DFT results

At the DFT-r2SCAN level, Ti9C4O2 in P-3c1 shows a shear elastic modulus of 100 GPa and a modulus of elasticity of 258 GPa.
According to r²SCAN+rVV10, In2TeS in P-6m2 has a shear elastic modulus of 15 GPa and a modulus of elasticity of 38 GPa.
According to DFT-PBEsol, LuAg2 in I4/mmm has a shear elastic modulus of 40 GPa and a modulus of elasticity of 106 GPa.
At the DFT-r2SCAN level, MgAgSb in F-43m shows a shear elastic modulus of 21 GPa and a modulus of elasticity of 57 GPa. Experiment gives MgAgSb (I-4c2) a Young's modulus of 55 GPa (polycrystal, nanostructure, indentation).
At the DFT-r2SCAN level, Ca3V2O8 in C2/c shows a shear elastic modulus of 43 GPa and a modulus of elasticity of 112 GPa.
According to DFT-r2SCAN, Cd15RhO8Te8 in C2 has a shear elastic modulus of 15 GPa and a modulus of elasticity of 41 GPa.
According to DFT-r2SCAN, Y3Ge4 in Cmcm has a shear elastic modulus of 54 GPa and a modulus of elasticity of 133 GPa.
At the r²SCAN+rVV10 level, Fe7Co2 in P-3m1 shows a shear elastic modulus of 105 GPa and a modulus of elasticity of 268 GPa.